DFT results

Crystal & Symmetry & Case & Functional & Remark & Result & measured \\
\hline
tungsten monophosphide & P-6m2 & - & PBE & - & lowest zone-centre optic mode frequency (negative when imaginary) 390.5 cm⁻¹ & - \\
trilithium arsenide & Fm-3m & - & r2SCAN0 & - & computed lowest direct bandgap 4.320 eV & - \\
copper antimony disulphide & Pnma & +1.8% shear strain between [100] and [001] & PET-MAD-S 1.6 (machine-learned potential) & - & strain-induced change in total energy 0.412 meV/atom; shear stress 0.371 GPa & - \\
Na2Au2PbGe & Cm & +3% biaxial strain in the (001) plane & PBE & - & DOS near E_F (about ±0.2 eV) 0.283 states/eV per atom; strain-induced change in total energy 7.259 meV/atom; mean in-plane stress (negative in compression) 1.535 GPa & - \\
1T-titanium(IV) telluride & - & +1% biaxial strain in the (0001) plane & LDA & - & mean atomic volume 25.2 Å^3/atom & unstrained TiTe2 (P-3m1): volume = 26.76 Å³/atom (diffraction) \\
ordered SrZr0.5Ti0.5O3 & I4/m & - & r2SCAN+rVV10 & doubtful: it includes the strain energy of another functional's geometry & relative total energy (Pmm2 phase taken as zero) -33.43 meV/atom & - \\
MnBi2Te4 & - & atomically thin sheet & WC & - & maximum spin magnetic moment on a single atom 4.347 μB & - \\
SiZrO4 & P21/c & at 3 GPa & rigid-ion Morse (force field) & - & mean atomic volume 10.3 Å^3/atom & SiZrO4 (I41/amd) at ambient pressure: volume = 10.91 Å³/atom (diffraction) \\
ordered CdSe0.2Te0.8 & I4/mmm & at 3 GPa & CHGNet 0.3.0 (machine-learned potential) & - & mean atomic volume 26.9 Å^3/atom & - \\
GdRu2Ge2 & I4/mmm & +1% biaxial strain in the (001) plane, other dimensions held & r2SCAN+rVV10 & - & DOS near E_F (about ±0.2 eV) 0.488 states/eV per atom; spin polarisation of the electronic states near the Fermi level -4.42 %; maximum spin magnetic moment on a single atom 6.832 μB & - \\
NaSr2Ta3O10 & P4/mmm & - & r2SCAN & - & formation energy from the elements -3.11 eV/atom & - \\
ordered Cs0.6Rb0.4Br0.4I0.6 & I4/mmm & +2.4% uniaxial strain along [001] & PBEsol & - & mean atomic volume 50.5 Å^3/atom & - \\
TaW4 & C2/m & - & LDA & - & mean atomic volume 15.7 Å^3/atom & - \\
NiRu & R-3m & +1.2% biaxial strain in the (0001) plane & PBEsol & - & DOS near E_F (about ±0.2 eV) 1.461 states/eV per atom; average v_F 3.139 10⁵ m/s; strain-induced change in total energy 6.022 meV/atom; mean in-plane stress (negative in compression) 6.798 GPa & - \\
InTe & Fm-3m & at 1.5 GPa & PBE & - & mean atomic volume 30.0 Å^3/atom & InTe (Fm-3m) at ambient pressure: volume = 29.22 Å³/atom (diffraction) \\
ordered GaSe0.5S0.5 & - & atomically thin sheet & r2SCAN & doubtful & CBM depth below vacuum 3.52 eV & - \\
MgVAsO6 & Cm & at 3 GPa & HSE06 & - & computed band gap 3.86 eV & - \\
iron sesquisulfide & R-3c & +1.6% biaxial strain in the (0001) plane & PBE & - & mean atomic volume 14.0 Å^3/atom & - \\
ordered Ga0.5Al0.5N & P3m1 & on the lattice of InAlN2 & PBEsol & - & compression modulus 88 GPa & - \\
TiVC2 & P4/mmm & - & RPBE & - & mean atomic volume 9.8 Å^3/atom & - \\
In3Al3P5As & Pmm2 & - & PBE & - & harmonic average of the effective mass of holes over crystal directions 0.259 m0 & - \\
iron diiodide & - & atomically thin sheet, +1% uniaxial strain along a shortest lattice vector & SevenNet-l3i5 (machine-learned potential) & - & strain-induced change in total energy 0.355 meV/atom; uniaxial stress (tension positive) -0.251 N/m & - \\
Pb2ZrSiO6 & Amm2 & - & PBEsol & doubtful: it includes the strain energy of another functional's geometry & formation energy from the elements -2.29 eV/atom & - \\
anti-Ruddlesden-Popper Sr4P2O & I4/mmm & - & SevenNet-0 (machine-learned potential) & - & mean atomic volume 26.8 Å^3/atom & - \\
Ta5NbC6 & Pmmm & - & rev-vdW-DF2 & - & DOS near E_F (about ±0.4 eV) 0.315 states/eV per atom & - \\
ZrNbTa2Si4 & Pmmm & - & WC & - & DOS near E_F (about ±0.2 eV) 0.454 states/eV per atom & - \\
ordered GaTe0.5Se0.5 & P-6m2 & -0.8% uniaxial strain along [11-20] & r2SCAN+rVV10 & - & computed band gap 0.59 eV & GaTe0.5Se0.5 (alloy, monoclinic, C2/m): band gap = 1.8 eV (nanostructure, photoluminescence) \\
Ti3SeS2 & P-6m2 & - & GFN1-xTB (tight binding) & - & mean atomic volume 16.5 Å^3/atom & - \\
chromium disilicide & I4/mmm & - & PET-OMat-S (machine-learned potential) & - & compression modulus 196 GPa & CrSi2 (P6222): bulk modulus = 172 GPa (single crystal) \\
CuIn2GeO6 & P-6m2 & -2.4% biaxial strain in the (0001) plane & r2SCAN & - & out-of-plane strain normal to (0001) 2.902 % & - \\
NbWCN & Fdd2 & - & r2SCAN+SOC & doubtful: it includes the strain energy of another functional's geometry & formation energy from the elements -0.65 eV/atom & - \\
Pt3NiGeSi3 & Pm & - & r2SCAN & doubtful: it includes the strain energy of another functional's geometry & formation energy from the elements -0.57 eV/atom & - \\